Simulation summary

| Formula | Symmetry | observed | Method | Result |
|---|---|---|---|---|
| MgFeF5 | P21/c | - | r2SCAN+U | hydrostatic pressure coefficient of the energy gap -12.8 meV/GPa; calculated dE_g/d ln V 0.78 eV; calculated rate of change of the minimum vertical gap with the natural logarithm of volume 0.56 eV; logarithmic derivative of the magnetic moment with respect to volume 0.00; bulk modulus of elasticity 61.3 GPa |
| Zn5Pt5La2 | No. 47 | - | DFT (r2SCAN) | N(E_F) with SOC 0.42 per eV per atom; cohesion energy calculated with SO coupling 4.19 eV atom⁻¹ |
| beta-ReTlO4 | - | volume = 18.22 Å³/atom (diffraction) | DFT (r2SCAN) | average volume per atom 18.1 A^3/atom |
| BaSrGe3 | Cmmm | - | DFT (r2SCAN) | unscreened Drude ħω_p 2.05 eV; unscreened plasma energy (minimum over polarisation directions) 0.76 eV; lowest plasmon energy 11.77 eV; solar absorptance α_s (opaque) 59 %; visible transmittance T_vis at a film thickness of 10 nm 37 %; width of the hyperbolic region 0.70 eV |
| Ru2SrAsP | No. 107 | - | DFT (r2SCAN) | n(Ru 4d) per atom summed over filled states 7.5; normalized first moment of the occupied Ru 4d projected density of states about E_F -2.74 eV; n(As 4s) per atom summed over filled states 1.6; normalized first moment of the occupied As 4s projected density of states about E_F -11.93 eV; n(As 4p) per atom summed over filled states 3.7; normalized first moment of the occupied As 4p projected density of states about E_F -4.23 eV |
| Tl2NiTiO6 | C2/m | - | r2SCAN+U | magnetic moment 0.00 μB/atom |
| SnGeTe2 | Pm | - | r2SCAN+rVV10 | elastic stiffness constant C11 56.4 GPa; elastic stiffness constant C12 40.0 GPa; elastic stiffness constant C13 3.4 GPa; elastic stiffness constant C22 84.9 GPa; elastic stiffness constant C23 1.1 GPa; elastic stiffness constant C33 102 GPa |
| Mo2Ho2C3 | No. 12 | - | DFT (r2SCAN) | elastic stiffness constant C46 -16.1 GPa |
| Mg4InSn3 | Pmmm | - | DFT (r2SCAN) | mean Bader basin volume V_Bader of Mg 8.0 Å³; mean Bader basin volume V_Bader of In 35.9 Å³; mean Bader basin volume V_Bader of Sn 39.4 Å³ |
| Zr2GaC | R-3m | - | DFT (r2SCAN) | worst-axis resistivity scaling figure of merit ρ_0 × λ 38.4 ×10⁻¹⁶ Ω m² |
| ULiRb2Br6 | No. 225 | - | r2SCAN+U | site-projected magnetic moment of U 2.77 Bohr magnetons |
| SnAl2SrSi | No. 156 | - | DFT (r2SCAN) | imaginary part of the dielectric constant due to interband transitions at 3 eV 28; imaginary part of the dielectric constant due to interband transitions at 5 eV 7.5 |
| Pd3Mg2Y2 | No. 12 | - | DFT (r2SCAN) | elastic stiffness constant C46 9.8 GPa |
| NpOsSi | Pnma | - | DFT (r2SCAN) | magnetic moment 0.00 μB/atom |
| K5IBr4 | I4/mmm | - | r2SCAN+rVV10 | density of states effective mass for electrons 0.38 mₑ; 300 K effective density of conduction-band states N_C 6e+18 per cm³; E_CB2 − E_CB1 0.60 eV; hole eff. mass 2.0 mₑ; density of states effective mass of holes 3.6 mₑ; VB effective density of states at 300 K 1.7e+20 per cm³ |
| Heusler InZrAu2 | - | - | DFT (r2SCAN) | R at λ = 450 nm 56 %; R at λ = 550 nm 57 %; R at λ = 633 nm 59 %; R at λ = 650 nm 59 % |
| NiMg2SrF8 | No. 65 | - | r2SCAN+U shifted to the HSE06 gap | refractive index for 589 nm light polarised parallel to the a-axis 1.44; real part of the refractive index for E ∥ b at 589 nm 1.44; refractive index n_c at 589 nm 1.45 |
| Bi2InLa | No. 123 | - | r2SCAN+rVV10 | average volume per atom 29.6 A^3/atom |
| BiIn6Zn | No. 12 | - | DFT (r2SCAN) | unscreened Drude ħω_p 7.46 eV; unscreened plasma energy (minimum over polarisation directions) 6.99 eV; lowest plasmon energy 11.10 eV; negative of the ratio of the real to the imaginary part of the permittivity at 633 nm 1.4; solar absorptance α_s (opaque) 15 %; visible transmittance T_vis at a film thickness of 10 nm 12 % |
| SnMgSrBr6 | No. 102 | - | r2SCAN+rVV10 | mean Bader basin volume V_Bader of Sr 19.5 Å³; mean Bader basin volume V_Bader of Mg 6.1 Å³; mean Bader basin volume V_Bader of Sn 23.8 Å³; mean Bader basin volume V_Bader of Br 41.4 Å³ |
| Cu3Ni | No. 139 | - | DFT (r2SCAN) | imaginary part of the dielectric constant due to interband transitions at 3 eV 9.9; imaginary part of the dielectric constant due to interband transitions at 5 eV 5.4 |
| Sc3PtAuIn3 | P-6 | - | DFT (r2SCAN) | imaginary part of the dielectric constant due to interband transitions at 3 eV 14; imaginary part of the dielectric constant due to interband transitions at 5 eV 7.8 |
| Ni5GeB | No. 123 | - | DFT (r2SCAN) | μ_0M_s 0.082 T; spin polarization ratio at the Fermi level -45 % |
| C14H14CdN2O5 | No. 2 | - | r2SCAN+rVV10 | n(N 2p) per atom summed over filled states 3.5; occupied N 2p band centre relative to the VBM -3.75 eV; n(H 1s) per atom summed over filled states 0.6; occupied H 1s band centre relative to the VBM -5.00 eV; n(Cd 4d) per atom summed over filled states 10; occupied Cd 4d band centre relative to the VBM -5.98 eV |